Computed values

Within DFT (PBEsol), AlGa3N3P (space group P3m1) is found to have an elastic Debye temperature of 564.5 K.

Sr2BaAl intermetallic (space group P4mm) was studied in hybrid DFT (HSE06), where its elastic Debye temperature equals 175.4 K.

Within DFT (PBEsol), the copper gallium aluminum oxide Cu2GaAlO4 (space group Pmma) is found to have an elastic Debye temperature of 539.7 K.

Within DFT (PBEsol), the magnesium silver iodide MgAgI3 (space group R-3) is found to have an elastic Debye temperature of 116.2 K.

the lanthanum niobium sulfide LaNbS4 (space group C2/c) was studied in DFT (PBEsol), where its elastic Debye temperature equals 293.9 K.

the sodium nickel zinc oxide Na2NiZnO4 (space group P2/m) was studied in DFT (PBEsol), where its elastic Debye temperature equals 555.4 K.

CN3Nb2Ta2 (space group Pmm2) was studied in DFT (PBEsol), where its elastic Debye temperature equals 642.9 K.

Experiment gives NbN (hexagonal epsilon-NbN, P63/mmc) at ambient pressure a Debye temperature of 738 K (ceramic, 300 K, from elastic constants, ultrasonic interferometry). δ′-NbN (space group P63/mmc) (at 10 GPa) was studied in DFT (PBEsol), where its elastic Debye temperature equals 778.8 K.

Within DFT (r2SCAN), the indium aluminum gallium antimonide In3Al2GaSb6 (space group C2/m) is found to have an elastic Debye temperature of 204.5 K.

BiO8SbV2 (space group P2) was studied in DFT (PBEsol), where its elastic Debye temperature equals 244.9 K.

Within hybrid DFT (HSE06), the lithium strontium gold oxide LiSr2AuO4 (space group P4/mmm) is found to have an elastic Debye temperature of 369.1 K.

Within DFT (r2SCAN), AgCaO4Sb (space group I-4) is found to have an elastic Debye temperature of 120.8 K.

Ge4C (space group C2/m) was studied in GFN1-xTB (tight binding), where its elastic Debye temperature equals 323.9 K.

NbV2Zn3 intermetallic (space group C2/m) was studied in DFT (PBEsol), where its elastic Debye temperature equals 374.6 K.

the titanium hafnium oxide TiHf2O6 (space group P-31m) was studied in DFT (PBEsol), where its elastic Debye temperature equals 551.4 K.

Within hybrid DFT (HSE06), the tin niobium germanide SnNbGe2 (space group Pmc2_1) is found to have an elastic Debye temperature of 332.0 K.

Within DFT (PBEsol), Cs2SrMgBi2 intermetallic (space group P-4m2) is found to have an elastic Debye temperature of 122.2 K.

SrCuZn2Ga intermetallic (space group Imm2) was studied in hybrid DFT (HSE06), where its elastic Debye temperature equals 250.2 K.

Within PET-OMAD-S (machine-learned potential), the indium gallium aluminum antimonide In2Ga2AlSb5 (space group Imm2) is found to have an elastic Debye temperature of 216.9 K.

the lanthanum tin telluride La2SnTe (space group R-3m) was studied in DFT (PBEsol), where its elastic Debye temperature equals 202.4 K.

Within hybrid DFT (HSE06), La2AgCu intermetallic (space group P4/mmm) is found to have an elastic Debye temperature of 195.1 K.

wolframite-type ScNbO4 (space group P2/c) was studied in PET-OMAD-S (machine-learned potential), where its elastic Debye temperature equals 523.5 K.

CGe3Si3Sn (space group Pmm2) was studied in GFN1-xTB (tight binding), where its elastic Debye temperature equals 350.1 K.

PbS4Si (space group I-4) was studied in DFT (LDA) (remark: doubtful: it relaxed to a cell whose proportions differ from the given one's by over 8%), where its elastic Debye temperature equals 196.7 K.